{"compound": "LaBiCu₂O₂Te₂", "space_group": "No. 99", "method": "r²SCAN", "remark": "without LO-TO splitting", "highest phonon wavenumber at q = 0 (without LO–TO splitting) [cm⁻¹]": 396}
{"compound": "NaZnZr₂F₁₁", "space_group": "No. 12", "method": "r²SCAN", "remark": "has imaginary modes; without LO-TO splitting", "highest phonon wavenumber at q = 0 (without LO–TO splitting) [cm⁻¹]": 631}
{"compound": "magnesium dimolybdate", "space_group": "No. 4", "method": "r²SCAN", "remark": "has imaginary modes; without LO-TO splitting", "highest phonon wavenumber at q = 0 (without LO–TO splitting) [cm⁻¹]": 1010}
{"compound": "calcium dodecahydro-closo-dodecaborate", "space_group": "No. 15", "method": "r²SCAN", "remark": "without LO-TO splitting", "highest phonon wavenumber at q = 0 (without LO–TO splitting) [cm⁻¹]": 2649}
{"compound": "(H₃O)₂ZrF₆", "space_group": "No. 15", "method": "r2SCAN+rVV10", "remark": "without LO-TO splitting", "highest phonon wavenumber at q = 0 (without LO–TO splitting) [cm⁻¹]": 3112}
{"compound": "Ba₂Ag₂NiO₂Se₂", "space_group": "No. 139", "method": "r²SCAN", "remark": "has imaginary modes; without LO-TO splitting", "highest phonon wavenumber at q = 0 (without LO–TO splitting) [cm⁻¹]": 359}
{"compound": "Mg2RhIrO8", "space_group": "Cmmm", "method": "r²SCAN", "remark": "without LO-TO splitting", "highest phonon wavenumber at q = 0 (without LO–TO splitting) [cm⁻¹]": 794}
{"compound": "Ba2Cu2IrO6", "space_group": "R-3m", "method": "r²SCAN", "remark": "has imaginary modes; without LO-TO splitting", "highest phonon wavenumber at q = 0 (without LO–TO splitting) [cm⁻¹]": 679}
{"compound": "Br", "space_group": "Cmce", "method": "r2SCAN+rVV10", "remark": "has imaginary modes; without LO-TO splitting", "highest phonon wavenumber at q = 0 (without LO–TO splitting) [cm⁻¹]": 266, "experimental value": "highest zone-centre phonon = 301 cm⁻¹ (Raman spectroscopy)"}
{"compound": "SrGe₂P₂", "space_group": "No. 105", "method": "r²SCAN", "remark": "without LO-TO splitting", "highest phonon wavenumber at q = 0 (without LO–TO splitting) [cm⁻¹]": 369}
{"compound": "BaRh₂P₂", "space_group": "No. 139", "method": "r²SCAN", "remark": "without LO-TO splitting", "highest phonon wavenumber at q = 0 (without LO–TO splitting) [cm⁻¹]": 376}
{"compound": "GaCrO₃", "space_group": "No. 15", "method": "r2SCAN+U", "remark": "without LO-TO splitting", "highest phonon wavenumber at q = 0 (without LO–TO splitting) [cm⁻¹]": 758}
{"compound": "FeOTe", "space_group": "No. 51", "method": "r2SCAN+rVV10", "remark": "has imaginary modes; without LO-TO splitting", "highest phonon wavenumber at q = 0 (without LO–TO splitting) [cm⁻¹]": 549}
{"compound": "Na₂Hf(OH)₆", "space_group": "No. 148", "method": "r2SCAN+rVV10", "remark": "has imaginary modes; without LO-TO splitting", "highest phonon wavenumber at q = 0 (without LO–TO splitting) [cm⁻¹]": 3776}
{"compound": "Pr4O4(PO4)Cl", "space_group": "Pmn21", "method": "r²SCAN", "remark": "without LO-TO splitting", "highest phonon wavenumber at q = 0 (without LO–TO splitting) [cm⁻¹]": 1075}
{"compound": "plattnerite (lead dioxide)", "method": "r²SCAN", "remark": "without LO-TO splitting", "highest phonon wavenumber at q = 0 (without LO–TO splitting) [cm⁻¹]": 639, "experimental value": "highest zone-centre phonon = 653 cm⁻¹ (Raman)"}
{"compound": "MoRu3", "space_group": "Pmm2", "method": "r²SCAN", "remark": "without LO-TO splitting", "highest phonon wavenumber at q = 0 (without LO–TO splitting) [cm⁻¹]": 231}
{"compound": "MgSnP₂", "space_group": "No. 122", "method": "r²SCAN", "remark": "without LO-TO splitting", "highest phonon wavenumber at q = 0 (without LO–TO splitting) [cm⁻¹]": 365}
{"compound": "CoIrAsO₆", "space_group": "No. 163", "method": "r2SCAN+U", "remark": "without LO-TO splitting", "highest phonon wavenumber at q = 0 (without LO–TO splitting) [cm⁻¹]": 703}
{"compound": "ZrTeS4", "space_group": "Pmn21", "method": "r2SCAN+rVV10", "remark": "has imaginary modes; without LO-TO splitting", "highest phonon wavenumber at q = 0 (without LO–TO splitting) [cm⁻¹]": 329}
{"compound": "K3BaCu7S6", "space_group": "C2/m", "method": "r²SCAN", "remark": "without LO-TO splitting", "highest phonon wavenumber at q = 0 (without LO–TO splitting) [cm⁻¹]": 384}
{"compound": "YVO₃", "space_group": "No. 15", "method": "r2SCAN+U", "remark": "without LO-TO splitting", "highest phonon wavenumber at q = 0 (without LO–TO splitting) [cm⁻¹]": 705}
{"compound": "barium bismuthate", "space_group": "No. 74", "method": "r²SCAN", "remark": "has imaginary modes; without LO-TO splitting", "highest phonon wavenumber at q = 0 (without LO–TO splitting) [cm⁻¹]": 488, "experimental value": "BaBiO3 (breathing-distorted perovskite, C2/m): highest zone-centre phonon = 565 cm⁻¹ (Raman scattering)"}
{"compound": "Ba₃CaF₈", "space_group": "No. 139", "method": "r²SCAN", "remark": "without LO-TO splitting", "highest phonon wavenumber at q = 0 (without LO–TO splitting) [cm⁻¹]": 337}